{"formula": "Ti2CN", "sg": "P4/mmm", "case": "neutral Ti vacancy (next to 2 C and 4 N), 32-atom cell, from the pure elements", "xc": "PW91", "remark": "doubtful: it includes the strain energy of another functional's geometry", "formation energy [eV]": 5.16}
{"formula": "Pb2P2S7 (001)", "sg": "No. 5", "case": "21.8-Å-thick slab", "xc": "HSE06@PBE", "ionization potential [eV]": 6.30}
{"formula": "Al2GaAs3", "case": "(010)-oriented slab, approx. thickness: 12 Å, orientation: {110} (parent cubic basis), substitution: P for outermost As", "xc": "HSE06@PBE", "ionization potential [eV]": 5.66}
{"formula": "Si4GeC3", "sg": "No. 156", "xc": "GGA-PBE", "remark": "doubtful: it includes the strain energy of another functional's geometry", "mixing enthalpy with respect to P63mc SiC and P63mc SiGe [meV atom⁻¹]": 238.5}
{"formula": "tetragonal ZrOS", "sg": "P4/nmm", "case": "(100) surface, 3.6 Å film", "xc": "PBEsol0", "theoretical energy gap [eV]": 3.74}
{"formula": "perovskite SnBaO3", "xc": "r²SCAN", "theoretical energy gap [eV]": 1.07, "expt.": "band gap = 3.1 eV (perovskite)"}
{"formula": "CdZn4MgO6", "sg": "No. 156", "xc": "r²SCAN", "theoretical energy gap [eV]": 0.76}
{"formula": "altaite (PbTe)", "case": "(110) slab, 9.1-Å-thick slab", "xc": "GGA-PBEsol", "avg. NN distance rNN [Å]": 3.032, "film thickness measured between the outermost atomic centers [Å]": 7.078, "min. internuclear distance [Å]": 3.025}
{"formula": "M'-YTaO4", "sg": "P2/c", "case": "(010) surface, 16.3 Å film", "xc": "PW91", "ionization potential [eV]": 7.67}
{"formula": "MgGeN2", "sg": "R3m", "xc": "GGA-PBE", "remark": "doubtful: the gap is so narrow that the bands may be inverted", "hole eff. mass (directional harmonic avg.) [m₀]": 0.375}
{"formula": "GeS", "sg": "R3m", "case": "(11-20) surface, 3.8 Å film", "xc": "GGA-PBEsol", "E_surf [J/m²]": 0.23}
{"formula": "YAuGe", "sg": "P63mc", "case": "(11-20) surface, 4.4 Å film", "xc": "PET-OMat-S (machine-learned potential)", "E_surf [J/m²]": 1.10}
{"formula": "GeSi2N4", "sg": "No. 6", "xc": "DFT-LDA", "mean interatomic distance between germanium and its 4 nearest neighbouring atoms [Å]": 1.812}
{"formula": "NiCo5", "sg": "No. 10", "xc": "SevenNet-l3i5 (machine-learned potential)", "bulk modulus [GPa]": 136}
{"formula": "GaNiPdAs (100)", "sg": "No. 31", "case": "5.2-Å-thick slab", "xc": "r²SCAN", "E_surf [J/m²]": 1.25}
{"formula": "spinel WNa2O4", "case": "vanadium at the tungsten position, substitution level 1/4", "xc": "r²SCAN", "remark": "doubtful: it includes the strain energy of another functional's geometry", "substitution energy [eV]": 1.91}
{"formula": "CrNa2O4", "sg": "No. 63", "xc": "GGA-PBEsol", "length of lattice vector a [Å]": 5.855, "cell parameter along the b axis [Å]": 9.216, "unit-cell edge length c [Å]": 7.105, "mass density [g/cc]": 2.806, "avg. NN distance rNN [Å]": 1.840, "mean interatomic distance between sodium and its 4 nearest neighbouring atoms [Å]": 2.384, "expt.": "a = 5.862, b = 9.251, c = 7.145 Å (diffraction, on the paper's own axes), density = 2.723 g/cm³ (orthorhombic, 298 K)"}
{"formula": "EuGe2-type CaSi2 (11-20)", "sg": "No. 164", "case": "7.8-Å-thick slab", "xc": "PBE+D4", "N(E) within ~0.2 eV of EF [states/eV per atom]": 0.329}
{"formula": "WTaCN", "sg": "No. 25", "case": "neutral V_N center, periodic cell with 32 atoms", "xc": "GGA-PBE", "N(E) within ~0.4 eV of EF [states/eV per atom]": 0.236}
{"formula": "Ca4SiGe", "sg": "No. 123", "xc": "RPBE", "theoretical energy gap [eV]": 0.51}
{"formula": "1T-HfSe2", "sg": "No. 164", "case": "Sb_Se center, substitution level 1/18", "xc": "PBE+D3(BJ)", "length of lattice vector a [Å]": 3.718, "unit-cell edge length c [Å]": 6.085, "average bond length at the dopant site (3 nearest neighbors) [Å]": 2.876, "relative variation of the volume per atom [%]": -0.454}
{"formula": "Zn3HgTe2Se2", "sg": "No. 8", "xc": "GGA-PBEsol", "mean atomic volume [Å³ per atom]": 26.6}
{"formula": "BiSbSeTe2", "sg": "R3m", "xc": "PBE+D3", "theoretical energy gap [eV]": 0.23}
{"formula": "Cu2InAlO4", "sg": "C2/m", "xc": "r2SCAN+rVV10", "theoretical largest gap near EF [eV]": 1.101, "theoretical energy separation between the highest filled and lowest empty states [eV]": 1.101}